First-principles data

* NaCl-type gallium arsenide: PBE density of states within about 0.2 eV of the Fermi energy 0.551 states/eV per atom, average Fermi velocity 9.406 10⁵ m/s
* GeNiPtSi (Pm, No. 6), (010)-plane biaxial strain: +1%: r2SCAN density of states within about 0.2 eV of the Fermi energy 0.353 states/eV per atom
* SbTe4Y (P-6m2, No. 187): PBEsol density of states within about 0.2 eV of the Fermi energy 0.592 states/eV per atom
* NbS4W (P-6m2, No. 187), (0001)-plane biaxial strain: +1%: PBE+D3(BJ) density of states within about 0.2 eV of the Fermi energy 0.434 states/eV per atom, strain energy 2.736 meV/atom, mean in-plane normal stress in the tension-positive convention 2.643 GPa
* O5TiW (Amm2, No. 38), [001] axis strained by +4.5%, remaining dimensions unchanged: PBE (remark: doubtful) density of states within about 0.2 eV of the Fermi energy 0.072 states/eV per atom
* niobium phosphide (P-6m2, No. 187): rSCAN density of states within about 0.2 eV of the Fermi energy 0.248 states/eV per atom, average Fermi velocity 3.325 10⁵ m/s
* WMoN2 (P3m1): TPSS density of states within about 0.2 eV of the Fermi energy 0.341 states/eV per atom
* C11b niobium disilicide (I4/mmm, No. 139): optB88-vdW density of states within about 0.2 eV of the Fermi energy 0.329 states/eV per atom, average Fermi velocity 6.624 10⁵ m/s
* AlAuO4Zn (R3m, No. 160): WC density of states within about 0.2 eV of the Fermi energy 0.307 states/eV per atom
* LaZn (Pm-3m, No. 221): PBEsol density of states within about 0.2 eV of the Fermi energy 1.009 states/eV per atom, average Fermi velocity 4.271 10⁵ m/s
* gamma-molybdenum monocarbide: PBEsol density of states within about 0.2 eV of the Fermi energy 0.212 states/eV per atom, average Fermi velocity 5.664 10⁵ m/s, G_Hill 258.6 GPa, VRH Young's modulus 630.2 GPa, elastic stiffness constant C11 657.9 GPa, elastic stiffness constant C12 224.5 GPa
* molybdenum (Im-3m, No. 229): PBE density of states within about 0.2 eV of the Fermi energy 0.621 states/eV per atom, average Fermi velocity 7.919 10⁵ m/s, G_Hill 121.2 GPa, VRH Young's modulus 315.7 GPa, elastic stiffness constant C11 470.4 GPa, elastic stiffness constant C12 163.0 GPa [experiment: shear modulus 126.9 GPa (polycrystal, 97.3% dense, ultrasonic interferometry with X-ray diffraction to 12 GPa), Young's modulus 343 GPa (298 K, wire), C11 460 GPa (single crystal, 293 K, ultrasonic), C12 176 GPa (bcc)]
* AlAs2Tl (P4/mmm, No. 123), under 4.5 GPa pressure: PBE+D3(BJ) (remark: doubtful) density of states within about 0.2 eV of the Fermi energy 0.354 states/eV per atom
* SnCd2Se2Te (P3m1), at 4.5 GPa: LDA density of states within about 0.2 eV of the Fermi energy 0.139 states/eV per atom
* zinc-blende Sn0.5Ge0.5: LAK density of states within about 0.2 eV of the Fermi energy 0.011 states/eV per atom
* cobalt (Fm-3m, No. 225), (110)-plane biaxial strain: +0.5%: PBE density of states within about 0.2 eV of the Fermi energy 1.200 states/eV per atom, average Fermi velocity 3.656 10⁵ m/s, spin polarisation near the Fermi level -74.45 %, largest local spin magnetic moment μ_spin 1.646 μ_B, strain energy 0.691 meV/atom, mean in-plane normal stress in the tension-positive convention 2.115 GPa [experiment: Co (cubic close-packed (fcc), nanocrystalline, Fm-3m): ordered moment 1.8 μB (film, 21.6 nm, for Co, 300 K, SQUID magnetometry)]